First-principles data

C2H6O6 (space group P2_1/c, #14), at 3 GPa
functional: rVV10
remark: without LO-TO splitting
highest Γ-point phonon frequency: 3008 cm⁻¹
experiment: C2H6O6 (P21/c) at ambient pressure: highest zone-centre phonon 3498 cm⁻¹ (295 K, polarized infrared reflectance)

C12H14Ru (space group P2_12_12_1, #19), at 4.5 GPa
functional: HSE06+D3(BJ)
remark: doubtful: the cell isn't fully relaxed; without LO-TO splitting
highest Γ-point phonon frequency: 3276 cm⁻¹

H8Ni3P2O12 (space group P2_1/c, #14)
functional: HSE06
remark: without LO-TO splitting
highest Γ-point phonon frequency: 3371 cm⁻¹

Ge2STe (space group R3m, #160), (0001) in-plane biaxial strain of +1.5%, no out-of-plane cell relaxation
functional: PBEsol
remark: without LO-TO splitting
highest Γ-point phonon frequency: 202 cm⁻¹

CoNi2Ga (space group P4/mmm, #123)
functional: MACE-MPA-0 (machine-learned potential)
remark: without LO-TO splitting
highest Γ-point phonon frequency: 249 cm⁻¹

Ga4AlB3P8 (space group Pmm2, #25)
functional: PET-OMat-S (machine-learned potential)
remark: without LO-TO splitting
highest Γ-point phonon frequency: 656 cm⁻¹

TaW2SiGe (space group Pmc21)
functional: PET-MAD-S 1.6 (machine-learned potential)
remark: without LO-TO splitting
highest Γ-point phonon frequency: 472 cm⁻¹

HfAu4Hg (space group C2/m, #12)
functional: r2SCAN
remark: doubtful: it relaxed to a cell whose proportions differ from the given one's by over 8%; without LO-TO splitting
highest Γ-point phonon frequency: 149 cm⁻¹

MnRuGe (space group P6_3/mmc, #194)
functional: SevenNet-l3i5 (machine-learned potential)
remark: without LO-TO splitting
highest Γ-point phonon frequency: 279 cm⁻¹

L12 Ti3Au
functional: r2SCAN
remark: without LO-TO splitting
highest Γ-point phonon frequency: 262 cm⁻¹

Cr7S8 (space group C2/m, #12)
functional: MACE-MPA-0 (machine-learned potential)
remark: not the ground state; without LO-TO splitting
highest Γ-point phonon frequency: 273 cm⁻¹

Na2TiWN4 (space group I-4, #82)
functional: PBEsol0+SOC
remark: without LO-TO splitting
highest Γ-point phonon frequency: 1035 cm⁻¹

C28H24N2O4S4 (space group P-1, #2)
functional: rVV10
remark: without LO-TO splitting
highest Γ-point phonon frequency: 3148 cm⁻¹

NaCaTlSi (space group F-43m)
functional: PBEsol
remark: without LO-TO splitting
highest Γ-point phonon frequency: 185 cm⁻¹

La4SbP2S (space group P2/m, #10)
functional: PET-OMAD-S (machine-learned potential)
remark: without LO-TO splitting
highest Γ-point phonon frequency: 242 cm⁻¹

LaPd2Al2 (space group P4/nmm, #129)
functional: PBEsol
remark: without LO-TO splitting
highest Γ-point phonon frequency: 307 cm⁻¹